Computed values

We ran DFT-HSE06 on CsAg2HfF8 in C2/m and found that its calculated least direct gap is 1.03 eV and its calculated band gap with spin-orbit coupling is 1.02 eV.

We ran DFT-HSE06 on rhombohedral copper aluminum diselenide in R3m, No. 160 and found that its calculated least direct gap is 0.22 eV, its calculated band gap with spin-orbit coupling is 0.17 eV and its calculated least direct gap with spin-orbit coupling is 0.17 eV. Experimentally, CuAlSe2 (I-42d) has a band gap of 2.6 eV and a band gap of 2.65 eV.

When triclinic Rb2MnGeI6 in P1, No. 1 is calculated with DFT-HSE06, the calculated least direct gap is 3.31 eV and the calculated band gap with spin-orbit coupling is 3.01 eV.

We ran DFT-r2SCAN on orthorhombic Ba2Sn in Pnma, No. 62 and found that its calculated least direct gap is 0.25 eV and its calculated band gap with spin-orbit coupling is 0.25 eV.